Simulation summary

| Formula | Space group | System | Theory | Remark | Result | measured |
|---|---|---|---|---|---|---|
| Hf6O | R-3, #148 | neutral vacancy on the O sublattice, oxygen-rich, 28 atoms/cell | hybrid DFT (HSE06) | doubtful: it includes the strain energy of another functional's geometry | formation energy 5.9 eV | - |
| MgBeZn2Te4 | P3m1 | Sb substituting for Zn (site 1 of 2), 1 in 8 | hybrid DFT (HSE06) | - | theoretical widest gap near the Fermi level 0.862 eV; theoretical gap between filled and empty levels 0.149 eV; net spin moment of the cell 1 μB; largest spin moment on one atom 0.415 μB | - |
| rock-salt NdP(001) slab | - | t_film = 5.8 Å | DFT (PBEsol) | - | mean distance to the nearest neighbour 2.815 Å; distance between the film's outermost nuclei 2.828 Å; shortest distance between two atoms 2.815 Å | - |
| UPbO4 | Pbcm, #57 | S incorporated on the O sublattice (2-fold site), dopant: S, 3.12% | hybrid DFT (HSE06) | - | theoretical widest gap near the Fermi level 2.995 eV; theoretical gap between filled and empty levels 2.995 eV | - |
| CsRbO | R3m | (11-20) surface, 8.2 Å film | DFT (PBEsol) | - | mean distance to the nearest neighbour 2.571 Å; distance between the film's outermost nuclei 6.694 Å; shortest distance between two atoms 2.504 Å | - |
| La2YLu3O9 | P3m1 | neutral Y vacancy, 60-atom cell, from the pure elements | DFT (PBEsol) | - | formation energy 13.2 eV | - |
| Ni4Au2Ag3 | C2/m, #12 | - | DFT (r2SCAN) | - | formation energy 0.2 eV/atom | - |
| Rb2AgCl7 | C2/m, #12 | - | PET-MAD-S 1.6 (machine-learned potential) | - | shear modulus (Hill average) 5.64 GPa; Young's modulus (Hill average) 14.84 GPa; Poisson's ratio (Hill average) 0.316; longitudinal speed of sound in a polycrystal 2.708 km/s; transverse speed of sound in a polycrystal 1.406 km/s; elastic Debye temperature 149.7 K | - |
| Zr3Ir2RhAl3(10-10) slab | P-62m, #189 | t_film = 18.3 Å | DFT (PBEsol) | - | theoretical band gap 0.0 eV | - |
| Mg2BN2Br | - | (010)-oriented slab, thickness: approx. 10 Å | HISS | - | theoretical band gap 4.0 eV | - |
| Pd2Se3 | - | neutral Pd vacancy in a sheet, 20-atom cell, Pd-rich | DFT (PBEsol) | - | formation energy 1.9 eV | - |
| Fe2Pd2Ni5 | C2/m, #12 | - | DFT (r2SCAN) | - | density of states within about 0.4 eV of the Fermi level 0.736 states/eV per atom; spin polarisation near the Fermi level -64.16 %; shear modulus (Hill average) 79.34 GPa; Young's modulus (Hill average) 209.9 GPa; largest spin moment on one atom 3.234 μB; Poisson's ratio (Hill average) 0.323 | - |
| Hf3RhCo2 | Cmmm, #65 | - | PBEsol+DMFT | - | largest lasting moment of a d shell in the paramagnet 0.521 μB; largest instantaneous moment of a d shell 1.495 μB; mass enhancement of the quasiparticles 1.597 | - |
| LaRu2SiAs | I4mm | neutral Ru vacancy, 25-atom cell | optB88-vdW | - | density of states within about 0.4 eV of the Fermi level 0.513 states/eV per atom | - |
| GaAlAsSb | R3m, #160 | - | PET-MAD-S 1.6 (machine-learned potential) | - | elastic constant C44 30.68 GPa; Poisson's ratio (Hill average) 0.255; Vickers hardness (empirical estimate) 5.075 GPa; longitudinal speed of sound in a polycrystal 4.670 km/s; transverse speed of sound in a polycrystal 2.677 km/s; elastic Debye temperature 299.0 K | - |
| Heusler alloy TiRu2Ge(110) slab | - | t_film = 4.3 Å | DFT (r2SCAN) | - | mean distance to the nearest neighbour 2.478 Å; distance between the film's outermost nuclei 2.272 Å; shortest distance between two atoms 2.446 Å | - |
| CsLiFeS2 | Cmme | As substituting for S, 1 in 12 | DFT (r2SCAN) | - | lattice constant a 5.632 Å; lattice constant b 14.23 Å; lattice constant c 5.881 Å; mean distance from the doped site to its 4 nearest neighbours 2.496 Å; change in volume per atom 0.872 % | - |
| wolframite-type InNbO4 | - | Na incorporated on the In sublattice, sublattice concentration 1/4 | hybrid DFT (HSE06) | doubtful: it includes the strain energy of another functional's geometry | substitution energy 5.0 eV | - |
| LiNb3O8 | P21/c, #14 | - | DFT (PBEsol) | - | formation energy -2.7 eV/atom | - |
| Mg3GaSn4 | Pmmm, #47 | neutral H interstitial, supercell of 32 atoms | hybrid DFT (HSE06) | - | density of states within about 0.4 eV of the Fermi level 0.371 states/eV per atom | - |
| MgHf2C | R3m, #160 | Si incorporated on the C sublattice, sublattice concentration 1/7 | DFT (r2SCAN) | - | density of states within about 0.4 eV of the Fermi level 0.579 states/eV per atom | - |
| LiAgAl2Sn2Se8 | Imm2, #44 | - | SCAN | doubtful: it includes the strain energy of another functional's geometry | formation energy -0.7 eV/atom | - |
| Ca5Ge3 | I4/mcm, #140 | neutral vacancy on the Ca sublattice (5-fold site), supercell of 32 atoms | hybrid DFT (HSE06) | doubtful: the average over energy may be far from the value at the Fermi level itself, and can even change the other way | density of states within about 0.4 eV of the Fermi level 0.406 states/eV per atom | - |
| AcSCl(110) slab | F-43m, #216 | t_film = 22.1 Å | hybrid DFT (HSE06) | - | ionization energy 5.6 eV | - |
| TiPtAu | I4mm | (110) surface, 4.7 Å film | HISS+SOC | - | density of states within about 0.2 eV of the Fermi level 0.388 states/eV per atom | - |
| CaRhBi(100) slab | Pnma, #62 | t_film = 3.6 Å | DFT (r2SCAN) | - | theoretical smallest direct gap 0.378 eV | - |
| TaMoC2 | P3 | Nb substituting for Ta (site 1 of 3), 1 in 9 | hybrid DFT (HSE06) | doubtful: it includes the strain energy of another functional's geometry | substitution energy 0.1 eV | - |
| MgLa2Zn3Al4 | P-4m2, #115 | - | DFT (PBEsol) | - | density of states within about 0.4 eV of the Fermi level 0.339 states/eV per atom | - |
| BiTaO4 | P-1 | Ni substituting for Ta (site 1 of 2), 1 in 4 | hybrid DFT (HSE06) | - | theoretical widest gap near the Fermi level 1.937 eV; theoretical gap between filled and empty levels 0.997 eV; net spin moment of the cell 1 μB; largest spin moment on one atom 0.339 μB | undoped BiTaO4 (P-1): band gap = 3.06 eV (powder, UV-vis diffuse reflectance) |
| In3Au6Bi2Sb | Cm, #8 | - | DFT (r2SCAN) | - | formation energy -0.1 eV/atom | - |
| Mo9Pt2Ag | P2/m | W substituting for Mo (site 2 of 4), 1 in 18 | HISS | - | density of states within about 0.4 eV of the Fermi level 0.549 states/eV per atom | - |
| Sb2OS2(110) slab | Cmc21, #36 | t_film = 3.7 Å | DFT (PBEsol) | - | mean distance to the nearest neighbour 2.187 Å; distance between the film's outermost nuclei 2.835 Å; shortest distance between two atoms 1.952 Å | - |